Computed values

Ca3Al4Sn2 (P31m), neutral Al vacancy (9-fold site), 54-atom cell, from the pure elements by r2SCAN meta-GGA → formation energy 0.98 eV
ScHfAg, (001)-oriented slab, thickness ≈ 12 Å, indexed as {001} in the underlying tetragonal cell, Li substituted for the outermost Sc by SOGGA → work function 3.65 eV
TiAgIn (P63/mmc), (11-20) surface, 9.3 Å film by HSE06 hybrid DFT (remark: doubtful: it includes the strain energy of another functional's geometry) → surface energy 1.20 J/m2
ScAlGe (P4/nmm), neutral Sc interstitial, 24-atom cell, from the pure elements by DFT-LDA (remark: doubtful: it includes the strain energy of another functional's geometry) → formation energy 3.34 eV
Pr2O2Te (I4/mmm) by PBEsol+SOC → density of states within about 0.2 eV of the Fermi level 2.869 states/eV per atom, largest spin moment on one atom 1.839 μB, largest orbital moment on one atom, in size 1.675 μB
Ca4HfNb3N8 (R-3m), neutral interstitial C, 32 atoms/cell by r2SCAN meta-GGA → largest shift of a host atom 0.557 Å
ZrCrGe (P31m) by GGA-PBEsol → density of states within about 0.4 eV of the Fermi level 0.597 states/eV per atom, spin polarisation near the Fermi level 0.94 %, largest spin moment on one atom 1.742 μB
Zr3S3Se2Te (Cm), two-dimensional (2D) nanosheet, 2-layer stack by HSE06+D3 → mean distance to the nearest neighbour 2.610 Å, height between the outermost atoms 9.976 Å, mean spacing of the layers 6.434 Å
ScCr2Te4(010) surface (C2/m), t_film = 9.9 Å by r2SCAN meta-GGA → work function 4.85 eV
InGaAsSb (P222_1), neutral interstitial O, 32 atoms/cell by mBEEF → calculated gap between filled and empty levels 0.026 eV
MgZn3O4 (Pmc21) by MN12-SX → calculated widest gap near the Fermi level 2.816 eV, calculated gap between filled and empty levels 2.816 eV; vs measured: Mg0.25Zn0.75O (alloy, wurtzite, P63mc): band gap = 3.8 eV (film, 300 K, optical absorption)
α-cristobalite GeO2, Fe-for-Ge substitution, 1 out of 8 by GGA-PBEsol → net spin moment of the cell 4 μB, largest spin moment on one atom 2.848 μB